DFT results

Within r²SCAN, In4AlN4Sb (space group R3m) (+1% biaxial strain in the (0001) plane) is found to have an average DOS within approximately ±0.2 eV of the Fermi level of 0.137 states/eV per atom, an energy relative to the unstrained structure of 2.193 meV per atom and a mean in-plane stress σ_∥ (positive = tensile) of 2.114 GPa. Within r²SCAN, lanthanum mononitride (space group Fm-3m) (on the lattice of ThN) is found to have a bulk modulus of 171 GPa. When LaN (Fm-3m) is measured, the bulk modulus is 135.5 GPa (powder, high-pressure XRD).